Simulation summary

formula & space group & case & method & remark & result & lab value \\
\hline
WHfSTe3 & - & neutral Te on the S site (Te_S) in a sheet, 36-atom host supercell & DFT (PBEsol) & - & vertical distance between the top and bottom atoms 4.107 Å; average outward displacement of the defect's nearest neighbors 0.002 Å; largest displacement magnitude among host-lattice atoms 0.082 Å & - \\
orthorhombic TiAg3 & Imm2, no. 44 & - & PET-MAD-S 1.6 (machine-learned potential) & - & VRH shear modulus G 31.36 GPa; aggregate Young's modulus Y (VRH) 85.25 GPa; frequency of the highest optical mode at Γ in the computed cell 202.1 1/cm; Poisson's ratio (Hill) 0.359; longitudinal sound velocity vl (polycrystalline) 3.969 km s⁻¹; shear sound speed (polycrystalline) 1.860 km s⁻¹ & - \\
cubic double perovskite Sr2ScTaO6 & - & - & DFT (PBEsol) & - & ρ 6.265 g/cm³; average nearest-neighbor distance ⟨dNN⟩ 2.161 Å; a-axis lattice constant 8.078 Å; mean bond length at the Sr site for 12-fold coordination 2.856 Å & - \\
orthorhombic GaAlAsSb & Pmm2, no. 25 & Zn substitutional on Ga (Zn_Ga), 1 out of 8 & DFT (r2SCAN) & doubtful & ΔE_sub 0.55 eV & - \\
rhombohedral ZrTiN2 & R-3m, no. 166 & neutral Zr on the Ti site (Zr_Ti), 28-atom supercell, referenced to the pure elements & MACE-MPA-0 (machine-learned potential) & - & defect formation enthalpy ΔHf 0.17 eV & - \\
InSb & P4/nmm & sheet, 3 layers & DFT (PBE) & - & vacuum work function 4.66 eV & InSb (zincblende, F-43m): work function 4.8 eV (300 K) \\
epsilon-InSe & P-6m2 & sheet, 1 layer & PBE+D3(BJ) & - & electron affinity (EA) 4.38 eV & InSe (layered, R3m): electron affinity 4.45 eV (few layers) \\
gamma-Si3N4 & Fd-3m & neutral N interstitial, 28-atom cell & HSEsol & doubtful & total magnetization of the cell 0.000 Bohr magnetons; highest spin moment of any atom 0.000 Bohr magnetons & - \\
tetragonal Rb2Mg2SbBi & P4mm, no. 99 & Na substitutional on Mg (Na_Mg), 1 out of 8 & DFT (PBE) & doubtful & total magnetization of the cell 0.283 Bohr magnetons; highest spin moment of any atom 0.057 Bohr magnetons & - \\
hexagonal HfTiN2 & P-6m2, no. 187 & - & DFT (PBE) & - & density of states within about 0.4 eV of the Fermi energy 0.274 states/eV per atom & - \\
Ta3NbP4 & C2 & - & DFT (PBEsol) & - & ΔHf -1.04 eV atom⁻¹ & - \\
orthorhombic AgInS2 (100) & - & 10.5 Å thin film & DFT (PBEsol) & - & electron affinity (EA) 4.89 eV & - \\
Ga2Al3P4As & Cm & - & DFT (PBEsol) & - & closest atom–atom distance 2.363 Å & - \\
orthorhombic LiSrSb (010) & Pnma, no. 62 & 9.5 Å thin film & PBE0@PBE & - & calculated smallest valence-to-conduction band gap at the same k-point 2.270 eV & - \\
monoclinic SnGeSTe (010) & Cm, no. 8 & 4.2 Å thin film & DFT (PBEsol) & - & electron affinity (EA) 3.86 eV & - \\
CaCl2 & Fm-3m & (111) surface, 7.6 Å film & DFT (PBEsol) & - & ionisation energy 7.34 eV & - \\
orthorhombic ScCoSi (010) & Pnma, no. 62 & 7.9 Å thin film & DFT (PBEsol) & - & density of states within about 0.2 eV of the Fermi energy 0.898 states/eV per atom & - \\
cinnabar CdTe & P3121, no. 152 & P substitutional on Te (P_Te), 1 out of 12 & PBE+D3(BJ) & - & calculated energy gap between occupied and unoccupied states 0.000 eV & - \\
zinc-blende GaAs (110) & F-43m, no. 216 & 8.1 Å thin film & HSE06@PBE & - & calculated band gap Eg 1.67 eV & bulk GaAs (sphalerite, F-43m): band gap 1.43 eV (at Γ) \\
monoclinic TiSnSe4 & P2/m, no. 10 & - & DFT-LDA & - & cell volume per atom 23.0 Å³/atom & - \\
orthorhombic TiCu & Pnma, no. 62 & - & EAM (force field) & doubtful: it relaxed to a cell whose proportions differ from the given one's by over 8%; without LO-TO splitting & highest optical phonon frequency at Γ 292 1/cm & - \\
Ta2Nb4AsP5 & Imm2 & - & DFT-LDA & doubtful: it includes the strain energy of another functional's geometry & ΔHf -1.01 eV atom⁻¹ & - \\
TaSn3Se8 & - & Sb substituting for Sn (site 1 of 2) in a sheet, 1 in 6 & MACE-MPA-0 (machine-learned potential) & - & ΔE_sub 0.40 eV & - \\
rhombohedral Cs2O (11-20) & R-3m, no. 166 & 4.3 Å thin film & DFT (PBE) & - & electron affinity (EA) 1.34 eV & Cs2O (R-3m): electron affinity 0.6 eV \\
rhombohedral ZrNbCN & R3m, no. 160 & - & MACE-MPA-0 (machine-learned potential) & - & cell volume per atom 11.8 Å³/atom & - \\
wurtzite CdS & P63mc & In substituting for Cd, 1 in 18 & DFT (r2SCAN) & - & ΔE_sub 1.02 eV & - \\
rutile GeO2 (110) & - & 6.3 Å thin film & r2SCAN+D3(BJ)-ATM & - & calculated band gap Eg 2.64 eV & bulk GeO2 (rutile, P42/mnm): band gap 4.68 eV (10 K, optical absorption) \\
orthorhombic Cr2O5 & Pmmn, no. 59 & ultrathin sheet, number of layers: 1 & rev-vdW-DF2 & doubtful & ΔHf -1.83 eV atom⁻¹ & - \\
monoclinic GeSn5N8 & Pm, no. 6 & - & DFT (PBEsol) & - & frequency of the highest optical mode at Γ in the computed cell 808.1 1/cm & - \\
tetragonal SrCo2As2 & I4/mmm, no. 139 & Ni substitutional on Co (Ni_Co), 1 out of 10 & DFT (PBE) & - & a-axis lattice constant 3.985 Å; unit-cell edge length c 11.62 Å; avg. dopant–NN distance (4 neighbors) 2.370 Å; ΔV_atom/V_atom 0.202 % & - \\
tetragonal PbSnTe2 (110) & P4/mmm, no. 123 & 9.5 Å thin film & DFT (r2SCAN) & - & average nearest-neighbor distance ⟨dNN⟩ 3.115 Å; film thickness measured between the outermost atomic centers 6.430 Å; closest atom–atom distance 3.026 Å & - \\
monoclinic GaAl7As4Sb4 & Cm, no. 8 & - & DFT (r2SCAN) & - & ΔHf -0.39 eV atom⁻¹ & - \\